Calculated properties

| crystal | symmetry | system | method | remark | calculated band gap [eV] | measured |
|---|---|---|---|---|---|---|
| 3C-GaP | - | - | WC | doubtful: the result may owe much to the strain of another method's geometry | 1.47 | band gap 2.25 eV (zincblende, indirect) |
| Ba2ScTaO6 | Pmm2, #25 | - | B3LYP | - | 2.98 | Ba2ScTaO6 (Fm-3m): band gap 4.66 eV (powder, diffuse reflectance) |
| PbSiP2 | R3m, #160 | +1.6% biaxial strain in the (0001) plane, other dimensions held | PBE+D3 | - | 0.38 | - |
| GeSi2N4 | P21/m | - | HSE06@PBE | - | 5.00 | - |